| Crystal | Space group | Case | Functional | Remark | Result | measured |
|---|---|---|---|---|---|---|
| Au₃Ni | I4/mmm, No. 139 | - | DFT-PBEsol | - | product of resistivity and electron mean free path in the ab plane 9.087 10⁻¹⁶ Ω m²; c-axis resistivity scaling figure of merit (ρ_0λ) 8.955 10⁻¹⁶ Ω m² | - |
| LaLuNb2S8 | I-4 | - | r2SCAN+D3(BJ)-ATM | - | hole eff. mass (directional harmonic avg.) 0.962 m0 | - |
| AuIn2 | Fm-3m | - | DFT-r2SCAN | - | average volume per atom 23.7 Å³/atom | volume 22.91 Å³/atom (diffraction) |
| ordered Mg₀.₂₅Zn₀.₇₅S | Pm, No. 6 | - | vdW-DF3-opt1 | - | average volume per atom 20.1 Å³/atom | - |
| K2NiF4-type rubidium tetrafluorozincate | I4/mmm, No. 139 | - | N12-SX | - | calculated band gap E_g 6.49 eV | - |
| Ga₃InN₃As | Cm, No. 8 | - | r2SCAN+D3(BJ) | - | electronic DOS in a window of about ±0.2 eV centered on the Fermi energy 0.043 states/eV per atom | - |
| Au2CdSnS4 | I-42m | - | PBEsol+D3(BJ) | - | ΔH_f -0.27 eV atom⁻¹ | - |
| ZrLa₂CaO₆ | R3, No. 146 | - | SG4 | - | mean high-frequency relative permittivity 4.563; orientationally averaged refractive index in the long-wavelength limit 2.136; birefringence (n_e − n_o) -0.065 | - |
| tantala | C2/m, No. 12 | +1% (100) biaxial strain | DFT-r2SCAN | - | average volume per atom 17.8 Å³/atom | unstrained Ta2O5 (Pmmm): volume 12.73 Å³/atom (diffraction) |
| Sr₂Zn₂GeSn | P6̄m2, No. 187 | in the unit cell of Ba₂Zn₂GeSn | DFT-PBEsol | - | room-temperature resistivity 85.3 μΩ cm | - |
| ZrSc₄ | I4/m, No. 87 | - | SevenNet-l3i5 (machine-learned potential) | - | elastic constant C44 30.97 GPa; ν_H 0.325; polycrystalline P-wave velocity 5.137 km s⁻¹; transverse wave speed c_T in a polycrystalline solid 2.616 km s⁻¹; θ_D from elastic constants 302.4 K | - |
| Pt₃Fe₂Mn | P2/m, No. 10 | - | DFT (LDA) | not the ground state | electronic DOS in a window of about ±0.2 eV centered on the Fermi energy 0.821 states/eV per atom; spin polarisation in the vicinity of the Fermi level -9.89 %; largest on-site spin moment 3.413 μ_B | - |